hexagonal Rb2ThSi3O9 [P63/m]; r2SCAN meta-GGA; volume 16.4 Å³/atom; vs experiment: volume = 16.34 Å³/atom (293 K, diffraction)
trigonal Sc35AlSb18P18 [P3m1]; r2SCAN meta-GGA; energy of formation -1.34 eV/atom
rhombohedral Ba24Nb15SbO64 [R3m]; r2SCAN meta-GGA; energy of formation -3.11 eV/atom
Hf3Al2N [P4132], (210) surface; r2SCAN meta-GGA; work function 3.71 eV
orthorhombic ScHf2N2 [Immm]; DFT (PBEsol); bulk modulus 178 GPa
hexagonal Fe2Mo3O8 [P63mc]; r2SCAN+U; density 5.98 g/cm³; energy above competing phases 94 meV/atom; vs experiment: density = 5.96 g/cm³ (kamiokite, measured specific gravity)
tetragonal TbNi2P2 [I4/mmm], (102) face, no spin; r2SCAN meta-GGA; surface energy 1.29 J/m2
tetragonal Ti2Si [I4/mcm]; DFT (PBEsol); net moment 0.00 μB/atom
cubic NiRuCuSi [F-43m], (110) face; r2SCAN meta-GGA (remark: on (110), O next to Cu and Ru, H to Cu, Ni and Ru); energy of H2O's fragments side by side in r2SCAN -0.68 eV
rhombohedral In7Te10 [R32], (02-21) face; r2SCAN+rVV10; surface energy 0.40 J/m2
C4N6 [Cmce]; r2SCAN+rVV10; net moment 0.00 μB/atom
Ca3Mo2O7 [Cmc21], neutral O vacancy, O-rich; r2SCAN meta-GGA; defect formation energy 5.43 eV
hexagonal Nb2Fe3Co [P63/mmc], (0001) face; RPBE; adsorption energy of O by RPBE -1.67 eV
Rb3Sn4 [Immm]; r2SCAN meta-GGA; energy of formation -0.28 eV/atom
Cr2TcSe4 [C2/m]; r2SCAN+rVV10; volume 18.9 Å³/atom
TiW17Se36 [P-6m2]; HSE06+D3 (remark: the magnetic order is undecided); largest atomic moment 0.20 μB; magnetisation 0.02 T
LaPt5 [P6/mmm]; r2SCAN meta-GGA; energy of formation -0.83 eV/atom
hexagonal KCrO2 [P63/mmc]; r2SCAN meta-GGA; net moment 0.00 μB/atom
tetragonal Sr4AlTi2NbO12 [I4/mmm]; r2SCAN+rVV10; bulk modulus 189 GPa
tetragonal Mg2TiO4; r2SCAN meta-GGA; volume 10.7 Å³/atom
Nb48NiSi15 [P1], (1-10) surface, no spin; r2SCAN meta-GGA; surface energy 2.20 J/m2
orthorhombic ScZr2Sb [Cmcm]; r2SCAN meta-GGA; net moment 0.00 μB/atom
monoclinic Hf2TaC2 [C2/c], (10-1) face; r2SCAN meta-GGA; adsorption energy of F by r2SCAN -2.577 eV
trigonal CoAuSn2 [P-3m1]; r2SCAN+rVV10; bulk modulus 109 GPa
tetragonal LaPr3 [I4/mmm], (112) face; r2SCAN meta-GGA; work function 3.17 eV
Hf2ZrAs [Cmcm], face: (0 1 0); r2SCAN meta-GGA; surface energy of the lowest termination of (010) 1.72 J/m²
NaTl3Se4 [P4/mcc]; r2SCAN meta-GGA; bulk modulus 26 GPa
rhombohedral MgCu5 [R32]; r2SCAN meta-GGA; energy of formation 0.00 eV/atom
stannite CuZn2GaSe4; HSE06+D3; calculated least direct gap 1.95 eV; calculated band gap with spin-orbit coupling 1.87 eV; density 5.55 g/cm³; energy above competing phases 3 meV/atom
RbGe3NbO9 [P-6c2]; HSE06 hybrid DFT; volume 15.9 Å³/atom; vs experiment: volume = 15.52 Å³/atom (diffraction)
chalcopyrite ZnGeAs2; HSE06 hybrid DFT; calculated band gap 1.11 eV; vs experiment: band gap = 1.15 eV
cubic Ta3Cr3N [Fd-3m]; r2SCAN+rVV10; net moment 0.11 μB/atom